DFT results

- Na₄Si₁₈W₁₁ [I4/mmm, no. 139]: r²SCAN+rVV10 atomic volume 15.6 Å³ per atom
- O₈SiZr₃ [I4̄2m, no. 121]: r²SCAN atomic volume 10.7 Å³ per atom
- InSbO3 [Pnma]: HSE06+D3 atomic volume 13.8 Å³ per atom
- C₂O₆Pb [P2₁/c, no. 14]: r²SCAN atomic volume 12.0 Å³ per atom
- BiGeNi₃ [P6̄m2, no. 187]: r²SCAN+rVV10 atomic volume 14.5 Å³ per atom
- AgS [P6₃/mmc, no. 194]: r²SCAN+rVV10 atomic volume 21.7 Å³ per atom
- MoMn7As2 [P4mm]: r²SCAN atomic volume 14.1 Å³ per atom
- AgPN2 [I-4m2]: r²SCAN atomic volume 11.7 Å³ per atom
- CrHf₂N₄ [Pbam, no. 55]: r²SCAN atomic volume 10.7 Å³ per atom
- K2InGaTe4 [I-42m]: r²SCAN+rVV10 atomic volume 32.8 Å³ per atom
- CSi₃Ta₃V₂ [P6₃/mcm, no. 193]: r²SCAN atomic volume 13.3 Å³ per atom
- Bi₂CaTe₄ [R3̄m, no. 166], nonmagnetic calculation: r²SCAN+rVV10 atomic volume 34.5 Å³ per atom
- LiMoN2 [P63/mmc]: r²SCAN atomic volume 9.5 Å³ per atom
- ZrNTe [P4/nmm]: r²SCAN atomic volume 22.9 Å³ per atom
- CsBa3Si4 [Pmmn]: r²SCAN+rVV10 atomic volume 32.5 Å³ per atom
- In₂O₁₂W₃ [Pbcn, no. 60]: HSE atomic volume 19.1 Å³ per atom; vs lab value: volume 18.38 Å³/atom (diffraction)